crystal  space group  system  method  volume [Å³/atom]  experiment
PbGe7  Amm2  -  PET-MAD-S 1.6 (machine-learned potential)  25.3  -
Sr2Mn2O5  Pbam  -  PBE+U  13.3  volume = 12.58 Å³/atom (diffraction)
Sr2RuBiO6  P4/mmm  -  DFT-PBEsol  13.9  -
NiCu4Zn5  P4/mmm  -0.8% equibiaxial strain in (001)  PET-OMat-S (machine-learned potential)  12.7  -
Ba2TiPbO6  P4/mmm  -  DFT-PBEsol  14.2  -
PtCoGeSi  Pm  -  DFT-PBE  14.3  -
molybdenum phosphide (MoP)  Cmcm  -  PET-MAD-S 1.6 (machine-learned potential)  13.8  MoP (P-6m2): volume = 14.35 Å³/atom (diffraction)
α-copper indium diselenide  -  -  PBE+D4  24.7  volume = 24.30 Å³/atom (293 K, diffraction)
Si3N4  P63/m  at 15 GPa, started as P63  DFT-r2SCAN  9.9  Si3N4 (P63/m) at ambient pressure: volume = 10.39 Å³/atom (150 K, diffraction)
LiTiO2  R-3m  -  DFT (LDA)  10.6  -
Cs2Ag4Cl4IBr  Pm  [001] axis strained uniaxially by -1.6%  DFT-PBEsol  30.8  -
AuScZn2  Fm-3m  -  DFT-PBE  16.6  -
Sm9Co5Si8  Immm  -  DFT-PBE  19.8  -
Fe3Co8Pd  P2/m  -  EAM (force field)  11.7  -
SrCo2Ge2O7  Pmn21  -  PBE+U  14.7  -
rock-salt VC  Fm-3m  -  DFT-r2SCAN  9.0  volume = 9.14 Å³/atom (diffraction)